DFT results

Na3Mn2Sb3O12 (P1) by r2SCAN+U => net moment 0.00 μB per atom
Ca2Y2SiS3 (Pmmn) by r²SCAN => energy of formation -1.85 eV per atom
tetragonal ScHfW₆N₂ (P4mm, No. 99) by r²SCAN => energy of formation -0.70 eV per atom
orthorhombic KAlSCl₂ (Ima2, No. 46) by G₀W₀@r2SCAN, before the exciton => computed band gap by G0W0, before the exciton 6.37 eV
cubic Y₃Al₃Cr₂O₁₂ (Ia-3d, No. 230) by r2SCAN+U => bulk modulus 183 GPa
orthorhombic ZnSi₂S₅ (C222, No. 21) by r²SCAN => energy of formation -0.78 eV per atom
rhombohedral Ba₂MnTcO₆ (R-3m, No. 166) by r2SCAN+U => density 6.53 g/cm³, energy above competing phases 2 meV/atom
triclinic Mn₂F₅ (P-1, No. 2) by r2SCAN+U+rVV10 => computed band gap 1.13 eV
tetragonal Ba₂PdZn₃As₄ (P-4m2, No. 115), no spin by r2SCAN+rVV10 => volume 22.4 Å³ per atom
hexagonal LaAuSn (P6₃mc, No. 186) by GGA-PBE => density 9.47 g/cm³, energy above competing phases -85 meV/atom, cohesive energy 4.36 eV/atom, states at Fermi level 0.11 per eV per atom
orthorhombic Cs₂BeS₂ (Ibam, No. 72) by HSE => computed least direct gap 4.00 eV
FeAsO4 (C2221) by r2SCAN+U => computed band gap 3.27 eV
hexagonal NaNbSe₂ (P6₃/mmc, No. 194) by optB86b-vdW => volume 20.3 Å³ per atom [measured: volume = 20.10 Å³/atom (diffraction)]
tetragonal HgCdS₂ (I-42d, No. 122) by r2SCAN+rVV10 => shear modulus 15 GPa, Young's modulus 41 GPa
hexagonal MnWCl₅ (P-6, No. 174), element: W by PBEsol+U+V (U and V by linear response) => largest moment of an atom by PBEsol+U+V 4.35 μB
tetragonal Cr₂ThO₄ (I4₁/a, No. 88) by HSE => energy of formation -2.81 eV per atom
cubic K₃SbSe₄ (I-43m, No. 217) by GGA-PBE => volume 33.9 Å³ per atom [measured: K3SbSe4 (R3c): volume = 31.74 Å³/atom (diffraction)]
tetragonal CaIn₄Cl₆ (P4/mnc, No. 128) by r2SCAN+rVV10 => volume 28.0 Å³ per atom
orthorhombic EuReB₄ (Cmmm, No. 65) by r²SCAN => shear modulus 191 GPa, Young's modulus 438 GPa
UBe (Cmcm) by r²SCAN => net moment 0.00 μB per atom
GeP (I4mm) by r2SCAN+D4 => volume 17.7 Å³ per atom [measured: GeP (C2/m): volume = 20.75 Å³/atom (90 K, diffraction)]
monoclinic Hg₂MnI₆ (P2/c, No. 13) by r2SCAN+U+rVV10 => largest atomic moment 4.47 μB, magnetisation 0.00 T, lead of parallel spins over the best other order -86 meV per magnetic atom
cubic In₂SiF₆ (Fm-3m, No. 225) by r2SCAN+rVV10 => net moment 0.00 μB per atom
monoclinic TlAgCdSe₂ (P2₁/c, No. 14) by r2SCAN+rVV10 => computed band gap 0.72 eV